{"compound": "rhombohedral AgInTe2", "space_group": "R3m", "system": "(11-20) face, 7.0-Å-thick slab", "method": "GGA-PBE", "surface energy σ [J m⁻²]": 0.2}
{"compound": "orthorhombic W3Ge2Si4", "space_group": "Fmm2", "method": "SevenNet-0 (machine-learned potential)", "E_form [eV per atom]": -0.3}
{"compound": "monoclinic Al2TaVO8", "space_group": "Cm", "system": "neutral O vacancy (Vac_{O}) (site 5 of 8), 36 atoms per supercell, pure elements as reference", "method": "r²SCAN", "remark": "doubtful: it includes the strain energy of another functional's geometry", "energy of formation [eV]": 4.2}
{"compound": "Li4Cd2SiGeO8", "space_group": "Pm", "system": "neutral Li vacancy (site 1 of 2), 32-atom cell", "method": "GGA-PBEsol", "mean outward displacement of first-shell atoms from the defect site [angstrom]": 0.151, "maximum displacement of a host atom from its unrelaxed position [angstrom]": 0.228}
{"compound": "monoclinic In4SeS3", "space_group": "Pm", "method": "r²SCAN", "a-axis length [angstrom]": 4.766, "lattice parameter b [angstrom]": 4.005, "length of lattice vector c [angstrom]": 10.74}
{"compound": "rhombohedral CdZnSeTe", "space_group": "R3m", "system": "(11-20) face, 19.7-Å-thick slab", "method": "r²SCAN", "IP [eV]": 5.7}
{"compound": "CaPd2P2", "space_group": "I4/mmm", "system": "(100) surface, 6.2 Å film", "method": "GGA-PBE", "remark": "doubtful", "DOS near E_F (about ±0.2 eV) [states/eV per atom]": 0.394}
{"compound": "cubic Ba2ZrTiO6", "space_group": "Fm-3m", "system": "neutral Ti vacancy (VTi), 40 atoms per supercell, pure elements as reference", "method": "PET-OMat-S (machine-learned potential)", "energy of formation [eV]": 14.8}
{"compound": "trigonal In3PAsSb", "space_group": "P3m1", "method": "GGA-PBEsol", "remark": "doubtful", "elastic stiffness coefficient c33 [GPa]": 99.70, "elastic stiffness coefficient c44 [GPa]": 21.53, "Poisson's ratio ν_H in the Hill approximation": 0.298, "calculated Vickers hardness (empirical relation) [GPa]": 3.724}
{"compound": "trigonal SrMg2FeH8", "space_group": "P-3m1", "system": "(10-10) face, 11.7-Å-thick slab", "method": "GGA-PBE", "remark": "doubtful", "IP [eV]": 4.0}
{"compound": "rhombohedral Hg2PBr", "space_group": "R3m", "system": "two-dimensional crystal, 1 ML", "method": "PBE+D3(BJ)", "remark": "doubtful", "WF [eV]": 4.9}
{"compound": "monoclinic HfMoWTiO8", "space_group": "Pm", "method": "GGA-PBE", "remark": "doubtful: it includes the strain energy of another functional's geometry", "formation energy referenced to the P2/m phases of HfW2TiO8 and HfMo2TiO8 [meV atom⁻¹]": -9.116}
{"compound": "HgS", "space_group": "P63mc", "system": "(10-10) surface, 11.0 Å film", "lab value": "HgS (phase not stated): ionisation energy 5.9 eV (photoelectric threshold)", "method": "HSE", "IP [eV]": 6.1}
{"compound": "α-quartz SiO2", "system": "(0001) face, 7.4-Å-thick slab", "lab value": "SiO2 (amorphous): electron affinity 0.9 eV (300 K, approximate)", "method": "GGA-PBE", "electron affinity χ [eV]": 5.0}
{"compound": "rock-salt CaSe", "system": "(001) face, 5.9-Å-thick slab", "method": "GGA-PBEsol", "surface energy σ [J m⁻²]": 0.4}
{"compound": "L12 NbZn3", "space_group": "Pm-3m", "system": "(111) face, 9.1-Å-thick slab", "method": "PW91", "remark": "doubtful: it includes the strain energy of another functional's geometry", "surface energy σ [J m⁻²]": 1.7}
{"compound": "FeCoSi4", "space_group": "R-3m", "system": "Al substituting for Fe, 1 in 4", "method": "GGA-PBE", "remark": "doubtful", "energy of substitution [eV]": 1.5}
{"compound": "zuktamrurite (FeP2)", "system": "neutral P-on-Fe antisite defect (PFe), simulation box of 24 atoms", "method": "mBJ", "calculated electronic gap between occupied and empty levels [eV]": 0.000}
{"compound": "trigonal TiPtSe4", "space_group": "P-3m1", "system": "neutral Se vacancy (VSe) (next to 3 Pt), 24 atoms per supercell, pure elements as reference", "method": "r²SCAN+rVV10", "remark": "doubtful: it includes the strain energy of another functional's geometry", "energy of formation [eV]": 1.9}
{"compound": "distorted 1T-NbTe2", "method": "GGA-PBEsol", "minimum nearest-neighbour distance [angstrom]": 2.660}
{"compound": "orthorhombic Hf3ZrO8", "space_group": "Amm2", "system": "Ta-for-Hf substitution (TaHf) (site 1 of 2), substitution level 1/6", "method": "PET-OMat-S+D3(BJ) (machine-learned potential)", "energy of substitution [eV]": 3.4}
{"compound": "CePd2Ga2", "space_group": "P4/nmm", "system": "(100) surface, 4.2 Å film", "method": "GGA-PBEsol", "WF [eV]": 4.1}
{"compound": "orthorhombic ZnGeN2", "lab value": "volume 11.40 Å³/atom (diffraction)", "method": "PET-MAD-S 1.6 (machine-learned potential)", "cell volume per atom [A^3/atom]": 11}
{"compound": "tetragonal Ta2WRu", "space_group": "P4/mmm", "system": "(110) face, 11.2-Å-thick slab", "method": "r²SCAN+SOC", "remark": "doubtful: it includes the strain energy of another functional's geometry", "surface energy σ [J m⁻²]": 3.1}
{"compound": "trigonal WMoSSe3", "space_group": "P3m1", "method": "HSE06@PBE", "calculated largest energy gap near the Fermi level [eV]": 1.304, "calculated electronic gap between occupied and empty levels [eV]": 1.304}
{"compound": "orthorhombic CrMn2GaN", "space_group": "Pmm2", "system": "Ti-for-Cr substitution (TiCr) (site 2 of 2), x_Ti = 25%", "method": "LDA", "a-axis length [angstrom]": 3.696, "lattice parameter b [angstrom]": 3.717, "length of lattice vector c [angstrom]": 7.563, "average bond length at the dopant site (2 nearest neighbors) [angstrom]": 1.989, "relative change in volume per atom [%]": 1.771}
{"compound": "Ge3Si5", "space_group": "Pm", "method": "mBJ", "calculated largest energy gap near the Fermi level [eV]": 1.113, "calculated electronic gap between occupied and empty levels [eV]": 1.113}
{"compound": "anti-ReO3 Cu3N", "system": "P-for-N substitution (PN), substitution level 1/8", "method": "GGA-PBE", "remark": "doubtful: it includes the strain energy of another functional's geometry", "energy of substitution [eV]": 0.7}
{"compound": "trigonal Au3AgIn", "space_group": "P3m1", "system": "(11-20) face, 6.9-Å-thick slab", "method": "GGA-PBEsol", "remark": "doubtful: it includes the strain energy of another functional's geometry", "surface energy σ [J m⁻²]": 0.9}
{"compound": "InAl3O6", "space_group": "R3", "system": "Pb substituting for In, 1 in 4", "method": "GGA-PBEsol", "net spin magnetic moment per cell [Bohr magnetons]": 0.924, "largest single-site spin moment (m_max) [Bohr magnetons]": 0.239}
{"compound": "Ni2GeSi", "space_group": "Pmc21", "system": "(010) surface, 5.7 Å film", "method": "GGA-PBEsol", "remark": "doubtful: it includes the strain energy of another functional's geometry", "surface energy σ [J m⁻²]": 2.1}
{"compound": "In2S3", "space_group": "R-3c", "system": "(0001) surface, 8.7 Å film", "method": "LDA", "electron affinity χ [eV]": 5.3}